1. RbPb2PBr2 (space group P-6m2): DFT-PBE cell volume per atom 34 Å^3/atom
2. Ga3Al3As2Sb4 (space group Cm), ε_biax = -0.8% in the (100) plane: DFT-r2SCAN cell volume per atom 27 Å^3/atom
3. InGa2Al2Sb5 (space group R3m), +1% biaxial strain in the (0001) plane: DFT-PBE cell volume per atom 32 Å^3/atom
4. Ge7Si (space group Pmm2), ε_biax = +1.5% in the (100) plane: DFT-PBEsol cell volume per atom 23 Å^3/atom
5. Sc5GaN6 (space group C2/m): DFT-PBE cell volume per atom 11 Å^3/atom
6. PdCo2RuGe2 (space group P-6m2), pressurized to 20 GPa: PET-OMat-S (machine-learned potential) cell volume per atom 12 Å^3/atom
7. LiZnC12 (space group P6/mmm): DFT-r2SCAN cell volume per atom 12 Å^3/atom
8. In2AsSb (space group C222), -0.5% uniaxial strain along [100]: PET-OMat-S (machine-learned potential) cell volume per atom 26 Å^3/atom
9. beta-NaFeO2-type magnesium silicon nitride, ε_biax = -3% in the (100) plane: SevenNet-0+D3(BJ) (machine-learned potential) cell volume per atom 10 Å^3/atom
10. RhCo3 (space group Cmmm), ε_biax = +1.6% in the (010) plane: MACE-MPA-0 (machine-learned potential) cell volume per atom 12 Å^3/atom
11. GaAlN2 (space group P3m1): PET-OMAD-S+D3(BJ) (machine-learned potential) cell volume per atom 11 Å^3/atom
12. TaMoC2 (space group P4/mmm), [110] axis strained uniaxially by -1%: DFT-PBE cell volume per atom 11 Å^3/atom
13. KMo2S6 (space group Fd-3m): DFT-PBE cell volume per atom 28 Å^3/atom
14. CrTiSiN (space group R3m), ε_biax = +2% in the (0001) plane: MACE-MPA-0 (machine-learned potential) cell volume per atom 12 Å^3/atom
15. Pb4C3Ge (space group P-43m): DFT (LDA) cell volume per atom 20 Å^3/atom
16. Mg2TiGeO6 (space group R3): PET-OMAD-S (machine-learned potential) cell volume per atom 10 Å^3/atom
17. Ga3P2As (space group P3m1), pressurized to 2 GPa: GFN1-xTB (tight binding) cell volume per atom 22 Å^3/atom
18. Pt2NiAg2Cu7 (space group Pmmm), pressurized to 8 GPa: DFT-PBEsol cell volume per atom 12 Å^3/atom
19. CaCdAsCl (space group Pmm2), pressurized to 1 GPa: SevenNet-0+D3(BJ) (machine-learned potential) cell volume per atom 24 Å^3/atom
20. Ag2Pb (space group Fm-3m): EAM (force field) cell volume per atom 25 Å^3/atom
21. B2 NiAl (space group Pm-3m), +1.5% biaxial strain in the (111) plane: EAM (force field) cell volume per atom 12 Å^3/atom; vs expt.: unstrained NiAl (Pm-3m): volume 11.96 Å³/atom (diffraction)
22. MgCdAs2O7 (space group C2): DFT-PBEsol cell volume per atom 13 Å^3/atom
23. SiSn (space group Pm-3m): DFT-r2SCAN cell volume per atom 21 Å^3/atom
24. Ba2SrO3 (space group P-3m1): DFT-PBEsol cell volume per atom 20 Å^3/atom